Crystal	Symmetry	Method	Remark	Result	expt.
body-centered orthorhombic BeH₂	-	OFR2	-	lattice constant a 4.070 Å; lattice constant b 8.904 Å; lattice constant c 7.620 Å	a = 4.16, b = 9.082, c = 7.707 Å (diffraction, on the paper's own axes)
monazite-type SrSeO₄	-	rev-vdW-DF2	-	volume 14.7 Å³ per atom	volume 14.52 Å³/atom (diffraction)
CeSn₃	Pm-3m, cubic	r2SCAN+D4	-	lattice constant a 4.701 Å	a = 4.722 Å (ordered Cu3Au type)
Pb₅S₂I₆	C2/m, monoclinic	rVV10	-	formation energy -0.62 eV per atom	-
calcite-type CoCO₃	-	r2SCAN	in its own antiferromagnetic order	magnetic moment 0.00 μB per atom	-
defect chalcopyrite ZnGa₂S₄	-	LAK	-	formation energy -0.97 eV per atom	-
cubic HgTe	F-43m, cubic	PBE	-	lattice constant a 6.650 Å	a = 6.461 Å (zinc-blende)
Bi₂O₂Se	I4/mmm, tetragonal	revTPSS	-	volume 18.4 Å³ per atom	volume 18.49 Å³/atom (diffraction)